DFT results

ZrPd2In in Fm-3m; DFT (LDA); V/N: 16.9 A^3/atom
SiGe in P-3m1; SCAN; calculated direct band gap: 0.340 eV
molybdenum monoarsenide in P4/nmm, using the MoSi cell parameters; DFT-HSE06 (remark: without LO-TO splitting); maximum zone-center phonon frequency (no LO-TO splitting): 322 cm-1
B19 TiPt; MEAM (force field); V/N: 15.8 A^3/atom; vs lab value: TiPt (Pm-3m): volume = 16.26 Å³/atom (diffraction)
MoNi2Ga in P4/mmm; DFT-PBEsol; formation energy from the elements: -0.22 eV atom⁻¹
8H-silicon carbide in P6_3mc, uniaxial [1-100] strain of +3%; DFT-r2SCAN (remark: without LO-TO splitting); maximum zone-center phonon frequency (no LO-TO splitting): 954 cm-1; vs lab value: unstrained SiC (3C (zinc blende), F-43m): highest zone-centre phonon = 797.5 cm⁻¹ (292 K, FTIR reflectance)
Ge5S2Se2Te in R3m; M06-SX; calculated energy gap: 0.61 eV
Rh4CuAl5 in P-6m2; MS-PBEl; V/N: 14.0 A^3/atom
B4AlSb3As2 in Imm2; DFT-PBEsol (remark: without LO-TO splitting); maximum zone-center phonon frequency (no LO-TO splitting): 629 cm-1
SrPbP in P4/nmm, 4.5 GPa; DFT-HSE06; V/N: 27.4 A^3/atom
Cu2SnSiAs4 in I-42m; DFT-r2SCAN; density of electronic states g(E) within roughly 0.4 eV on either side of the Fermi level: 0.371 states/eV per atom; highest zone-center phonon frequency of the computed cell: 399.9 cm-1
AlB2-type chromium diboride; DFT-r2SCAN; density of electronic states g(E) within roughly 0.4 eV on either side of the Fermi level: 0.398 states/eV per atom; spin polarisation in the vicinity of the Fermi level: 63.30 %; highest zone-center phonon frequency of the computed cell: 900.2 cm-1; maximum local spin moment: 2.079 Bohr magnetons; vs lab value: ordered moment = 0.5 μB (for Cr, in a cycloidal order, by neutron scattering, on a very thin sample)